* KTlC2O6 [R-3]: mBEEF calculated Eg 2.27 eV
* C29H23OP [Cc], under 1 GPa: TASK calculated Eg 4.11 eV
* ordered Hf0.125Ti0.875O2 [P1], +1% strain applied along the [001] axis: DFT (PBEsol) calculated Eg 2.42 eV
* MgCdZn2S4 [R3m], (0001) plane strained biaxially by -1.5%: r2SCAN meta-GGA calculated Eg 2.16 eV
* Ca4Zn2N2BiSb [P4/mmm], applied [001]–[110] shear of +3%: HSE06 hybrid DFT calculated Eg 0.00 eV
* AuSO4 [I-4]: PBEsol+D3 (remark: doubtful: a missing or small moment may come from starting with too little spin, or none) calculated Eg 0.00 eV
* Pd6Ag2B [Fm-3m]: HSEsol calculated Eg 0.00 eV
* TiSi4C5 [R3m], [1-100] axis strained by +2%, remaining dimensions unchanged: DFT-LDA calculated Eg 1.03 eV
* MnPd4Ni [P-1]: HSE06 hybrid DFT calculated Eg 0.00 eV
* CrRhNi2 [F222], (001) plane strained biaxially by +2.4%: DFT-LDA calculated Eg 0.00 eV
* Fe6Cu3PdNi2 [P4/mmm], (001) plane strained biaxially by -2.25%: HISS calculated Eg 0.00 eV
* mu-Ta7Co6, +3% strain applied along the [0001] axis: r2SCAN meta-GGA calculated Eg 0.00 eV
* CoPd2PtTe6 [R-3]: HSE12s calculated Eg 0.00 eV
* Cs3RbK2As2 [P3m1], keeping the Cs3RbK2Sb2 lattice: r2SCAN meta-GGA calculated Eg 0.20 eV
* CeCoNiP2 [P4/nmm]: SOGGA calculated Eg 0.00 eV
* Ag2SiSeTe2 [Cmc21], (100) plane strained biaxially by +0.8%: PBE0 calculated Eg 1.65 eV
* C14H4Se12 [P-1]: evGW0@PBEsol calculated Eg 2.21 eV
* MgNi2Al [P4/mmm]: HSE06 hybrid DFT calculated Eg 0.00 eV
* cubic NiO, (001) plane strained biaxially by +0.8%: HSEsol (remark: not the ground state) calculated Eg 2.77 eV; vs experiment: unstrained NiO (Fm-3m): band gap = 3.6 eV (direct)
* UCoP2 [P4/nmm], +1% strain applied along the [001] axis: LDA+SOC calculated Eg 0.00 eV
* NiPd3Au3Al [C2]: DFT (PBEsol) calculated Eg 0.00 eV
* BeCaO2 [I-42d], (001) plane strained biaxially by +1.5%: HSE06 hybrid DFT calculated Eg 6.56 eV
* Cd5ZnSTe5 [P3m1]: HSE06 hybrid DFT calculated Eg 1.16 eV
* WMo5 [P-3m1]: HSE12s calculated Eg 0.00 eV
* Ru2AgCu4 [R3m], (0001) plane strained biaxially by +2.25%: OFR2 calculated Eg 0.00 eV
* NaOH [R3m]: GW (G₀W₀@PBE) calculated Eg 6.43 eV
* TlYbF3 [Pm-3m]: DD-PBE0 (remark: 4f levels left out) calculated Eg 7.03 eV
* C14H8Fe2N6O4S4 [P-1], under 8 GPa: HSE06+D3 calculated Eg 2.62 eV
* In3Ga3NP4As [P1]: r2SCAN0 calculated Eg 1.90 eV
* CsUO3Br [P21/m], +1% strain applied along the [010] axis: DD-r2SCANH calculated Eg 4.95 eV
* triclinic Ag2Mo2O7: HSE06 hybrid DFT calculated Eg 3.44 eV; vs experiment: band gap = 2.63 eV (diffuse reflectance)
* Li2BeSiTe4 [P1], (001) plane strained biaxially by +4.5%: PBEsol+D3 calculated Eg 0.53 eV